Compound & Space group & System & Theory & Remark & Result & experiment \\
\hline
AlN & F-43m & - & PBEsol+D3(BJ) & - & directional harmonic mean hole mass ⟨1/m$_h$*⟩⁻¹ 0.699 m₀ & - \\
NiClBr & - & 2D form, 180°-twisted bilayer, Cl-on-Br stacking & PBE+D3(BJ) & doubtful & electron affinity χ 4.99 eV & - \\
rhombohedral BiAlO$_3$ & - & - & DFT-PBEsol & - & directional harmonic mean hole mass ⟨1/m$_h$*⟩⁻¹ 1.562 m₀ & - \\
Ti$_2$CuRuNi$_2$Al$_2$ & P4mm & 1/1 SL & WC & - & average volume per atom 13.1 Å^3/atom & - \\
matlockite-type BaFI & - & - & DFT (LDA) & - & average high-frequency dielectric constant 3.686; isotropically averaged refractive index n(λ → ∞) 1.920; birefringence Δn (n$_e$ − n$_o$) -0.058 & - \\
RbNaLi$_2$Se$_4$ & P-6m2 & 3/3 SL & PBE+D3(BJ) & doubtful: it includes the strain energy of another functional's geometry & E$_f$ -0.72 eV per atom & - \\
In3GaAs2P2 & Pm & 2 + 2 superlattice & PET-OMat-S (machine-learned potential) & - & average volume per atom 26.6 Å^3/atom & - \\
Mn$_2$Cu$_2$Cd$_2$AlIn & P4mm & 1/1 SL & DFT-PBEsol & - & ρ$_{calc}$ 8.215 g/cm^3; mean distance to the closest neighbouring atom 2.691 angstrom; lattice parameter along the a axis 2.912 angstrom; c lattice constant 14.39 angstrom; avg. distance from Al to its 12 NNs 2.674 angstrom; avg. distance from In to its 12 NNs 2.830 angstrom & - \\
TiNbCrN$_3$ & P-3m1 & - & DFT-r2SCAN & - & N(E) within ~0.4 eV of E$_F$ 0.339 states/eV per atom; spin polarization around the Fermi energy 13.25 %; maximum spin magnetic moment on a single atom 2.367 μB & - \\
FeBr$_2$ & - & 2D form, parallel bilayer, Br-on-Br stacking & DFT-PBEsol & - & N(E) within ~0.2 eV of E$_F$ 0.898 states/eV per atom; spin polarization around the Fermi energy -100 %; maximum spin magnetic moment on a single atom 3.487 μB & - \\
PbSnSSe & R3m & - & DFT-PBEsol & - & average volume per atom 26.0 Å^3/atom & - \\
Cu$_2$NiSn & Cmcm & - & DFT-PBEsol & doubtful: it includes the strain energy of another functional's geometry & E$_f$ -0.09 eV per atom & Cu2NiSn (alloy, Fm-3m): formation enthalpy = -56.39 kJ/mol (298 K, tin solution drop calorimetry) \\